DFT results

Calculations on C14H4Br10 [P-1] (at 2 GPa) with HSE06+D3 yield a cell length a of 7.418 Å, a unit-cell parameter b of 7.883 Å, a c-axis lattice parameter of 8.879 Å, a ρ of 3.585 g/cm^3, an average nearest-neighbor distance ⟨d_NN⟩ of 1.497 Å and a minimum distance from H to its nearest neighbors of 1.089 Å. In experiments on C14H4Br10 (P-1), a = 7.864, b = 7.97, c = 9.116 Å (273 K, X-ray diffraction, on the paper's own axes).